Within SevenNet-0 (machine-learned potential), Sr3Hf2SnO9 (P-3m1) is found to have an atomic volume of 14.1 Å³/atom.

monoclinic PtNi3Si4 (Pm) (at 2.5 gigapascals) was studied in DFT-PBE, where its density of states within about 0.2 eV of the Fermi energy equals 0.294 states/eV per atom.

Within DFT-r2SCAN, AgCuPdSn (R3m) (at 6 GPa) is found to have a lattice parameter a of 4.447 Å, a lattice constant c of 21.87 Å, a mass per unit volume of 10.55 g/cm3, an average distance from each atom to its closest neighbor of 2.631 Å, a shortest bond length from Ag to its first coordination sphere of 2.576 Å and a maximum distance from Ag to its first-shell neighbors of 3.342 Å.

In the lab, InSe (γ (3R), R3m) shows a highest zone-centre phonon of 225 cm⁻¹ (single crystal, A1 nonpolar mode, Raman scattering). Within DFT-PBEsol, tetragonal InSe (I4/mcm) (remark: without LO-TO splitting) is found to have a highest optical phonon frequency at Γ of 231 cm-1.

Within DFT-PBEsol, rhombohedral CaPbF4 (R-3m) is found to have an elastic-constant Debye temperature TD of 297.2 K.

Within PBE+U, orthorhombic AgCdVO4 (Pnma) is found to have a computed lowest direct bandgap of 1.976 eV.

Hf4AlN3 (P63/mmc) was studied in PW91, where its atomic volume equals 13.8 Å³/atom.

rhombohedral Ge5SiN8 (R-3m) (-3.6% strain along [1-100], no Poisson relaxation) was studied in DFT-PBEsol, where its electron band mass equals 0.36 m_0.

Within DFT-PBE, orthorhombic NbTi2VO8 (Cmm2) is found to have a formation enthalpy of -2.77 eV atom⁻¹.

Within PBE+D3(BJ), hexagonal WMoS4 (P-6m2) (under biaxial strain of +2% in the (0001) plane) is found to have a lowest Γ-point phonon frequency excluding acoustic modes (imaginary reported as negative) of 32.14 cm-1.

In experiments on GeS (Pnma) at ambient pressure, the volume is 20.48 Å³/atom (diffraction). rocksalt GeS (at 2 gigapascals) was studied in MACE-MPA-0 (machine-learned potential), where its atomic volume equals 19.8 Å³/atom.

As measured, TiO2 (phase not stated) has a band gap of 3.0 eV (298 K). Within B3LYP, cubic TiO2 (Fd-3m) is found to have a computed band-gap energy of 5.23 eV.